DFT results

AlInMg3O6 (No. 160); DFT-PBEsol; volume 11.9 Å³/atom
CuPt-ordered In2PAs (No. 160); DFT-PBEsol; volume 26.8 Å³/atom
PdBi (No. 14); MACE-MPA-0 (machine-learned potential); volume 21.9 Å³/atom [expt.: PdBi (P63/mmc): volume = 22.04 Å³/atom (diffraction)]
MoWS4 (No. 187), biaxially strained by +2% in the (0001) plane; DFT (LDA); volume 17.6 Å³/atom
hexagonal gadolinium oxide (No. 164); DFT-PBE; volume 14.5 Å³/atom [expt.: Gd2O3 (Ia-3): volume = 15.80 Å³/atom (293 K, diffraction)]
cubic perovskite sodium niobate; CHGNet 0.3.0 (machine-learned potential); volume 12.9 Å³/atom [expt.: volume = 12.24 Å³/atom (diffraction)]
GeSi2O6 (No. 5), biaxially strained by -0.5% in the (001) plane; PET-OMat-S (machine-learned potential); volume 13.5 Å³/atom
LiCuCl2 (R3m), at 1.5 GPa; DFT-PBE; volume 19.5 Å³/atom
HgMgSeTe (P4/mmm); PET-OMat-S (machine-learned potential); volume 25.7 Å³/atom
magnesium oxide (No. 225); rigid-ion Morse (force field); volume 9.5 Å³/atom [expt.: volume = 9.35 Å³/atom (300 K, diffraction)]
AlGa (No. 166); PET-OMAD-S (machine-learned potential); volume 16.7 Å³/atom
titanium dioxide-II, [001] axis strained uniaxially by +0.5%; DFT-PBEsol; volume 10.2 Å³/atom [expt.: unstrained TiO2 (P42/mnm): volume = 10.39 Å³/atom (300 K, diffraction)]